Calculated properties

- monoclinic C22H17N [C2], at p = 2 GPa: PET-OMAD-S+D3(BJ) (machine-learned potential) atomic volume 8.1 A^3/atom [observed: C22H17N (C2) at ambient pressure: volume = 9.67 Å³/atom (133 K, diffraction)]
- Bi2RuTiO6 [R-3m], at 1.5 GPa: HSEsol theoretical Eg^dir 0.634 eV
- monoclinic tantalum pentoxide (Ta2O5) [C2/m], biaxial ε∥ = -0.75%, (010) plane: HSE06 lattice constant a 8.544 angstrom, b-axis length 6.721 angstrom, cell parameter along the c axis 5.839 angstrom, theoretical density 5.861 g/cm³, average nearest-neighbour interatomic distance 1.870 angstrom, shortest Ta nearest-neighbour distance 1.848 angstrom [observed: unstrained Ta2O5 (phase not stated): density = 8.2 g/cm³ (given as specific gravity)]
- W3Si2 [P4/mbm], +1% biaxial strain in the (001) plane: PET-OMat-S (machine-learned potential) strain energy per atom 1.808 meV/atom, average in-plane stress (tensile positive) 2.084 GPa
- D019 Ni3In, at p = 12 GPa: PBEsol+DMFT theoretical Eg 0.00 eV [observed: Ni3In (P63/mmc) at ambient pressure: band gap = 0 eV (a metal, no gap)]
- orthorhombic Nb3Cu [Cmmm], same cell size and shape as V3Cu: r²SCAN density of states within about 0.2 eV of the Fermi energy 0.463 states/eV per atom, mean Fermi velocity ⟨vF⟩ 6.268 10⁵ m/s, Voigt–Reuss–Hill shear modulus 130.5 GPa, E_VRH 355.2 GPa, VRH Poisson's ratio 0.361, longitudinal wave speed cL in a polycrystal 7.340 km s⁻¹
- SrClI [C2/m]: r2SCAN+D3(BJ) theoretical density 3.823 g/cm³, average nearest-neighbour interatomic distance 3.034 angstrom, lattice constant a 11.46 angstrom, b-axis length 4.776 angstrom, cell parameter along the c axis 8.147 angstrom, lattice angle β of the conventional cell 103.1 degrees [observed: SrClI (phase not stated): density = 4.1 g/cm³ (Eu2+-doped)]
- SiO2 [P6322], -3% uniaxial strain along [1-100]: HSE06 (remark: doubtful: the cells may differ in a second way, such as a distortion that only some of them made, so their differences needn't come from the stated change) theoretical Eg 7.40 eV [observed: unstrained SiO2 (amorphous, fused silica): band gap = 8.9 eV]
- orthorhombic LaPt4Si [Cmmm]: MACE-MPA-0 (machine-learned potential) Voigt–Reuss–Hill shear modulus 39.47 GPa, E_VRH 109.9 GPa, VRH Poisson's ratio 0.392, longitudinal wave speed cL in a polycrystal 3.938 km s⁻¹, vt (polycrystal) 1.660 km s⁻¹, elastic-constant Debye temperature TD 212.1 K
- trigonal Hf3PtSe8 [P-3m1], biaxial ε∥ = -3%, (0001) plane: r2SCAN+D3(BJ) atomic volume 23.2 A^3/atom
- tetragonal InMo [P4/nmm]: revTPSS (remark: doubtful) mean Fermi velocity ⟨vF⟩ 4.922 10⁵ m/s
- BaYNaTe3 [Cmcm]: PET-OMAD-S (machine-learned potential) (remark: without LO-TO splitting) highest phonon wavenumber at q = 0 (without LO–TO splitting) 234 cm⁻¹
- AuCu3-type PuAl3: PBEsol+SOC (remark: not the ground state) density of states within about 0.2 eV of the Fermi energy 1.611 states/eV per atom, max. atomic spin moment ms 4.467 μB, maximum absolute m_orb over all atomic sites 2.384 μB
- tetragonal Co3NiCu2 [P4mm], (001) plane strained biaxially by +1%, remaining dimensions unchanged: EAM (force field) strain energy per atom 2.236 meV/atom, average in-plane stress (tensile positive) 3.090 GPa
- orthorhombic CsRbNiBr5 [Imm2], same cell size and shape as CsRbNiCl5: WC total magnetic moment per atom 0.12 μ_B/atom
- CuNbO3 [R-3]: PBEsol median optical excitation energy 2.401 eV
- tetragonal Ti4NbMoNi2 [P4/mmm]: PBEsol lowest zone-center optical phonon frequency (negative if imaginary) 86.61 cm⁻¹
- orthorhombic Sr2Mn4PbSi3 [Amm2], same cell size and shape as Sr2Mn4Si3Ge: HSE06 total magnetic moment per atom 1.35 μ_B/atom
- BaCdO2 [P4/mmm]: HISS incompressibility 101 GPa
- tetragonal PtPd2Au [P4/mmm], biaxial ε∥ = +2%, (001) plane: HSE12s+SOC theoretical Eg 0.00 eV
- tetragonal Au2SnSb [P4/mmm], uniaxially strained by +1.6% along [110]: PBEsol density of states within about 0.2 eV of the Fermi energy 0.447 states/eV per atom, mean Fermi velocity ⟨vF⟩ 11.30 10⁵ m/s, strain energy per atom 3.102 meV/atom, tension-positive uniaxial stress 2.635 GPa
- Ru2IrO6 [P-3m1], +1.6% biaxial strain in the (0001) plane: r²SCAN density of states within about 0.2 eV of the Fermi energy 0.320 states/eV per atom, average in-plane stress (tensile positive) 8.177 GPa
- orthorhombic ordered Cs0.5Rb0.5LiS0.5Se0.5 [Amm2]: HSE06 electron band mass 0.37 mₑ
- rhombohedral USn [R-3m], uniaxially strained by +2.4% along [0001]: PBEsol lowest zone-center optical phonon frequency (negative if imaginary) 55.19 cm⁻¹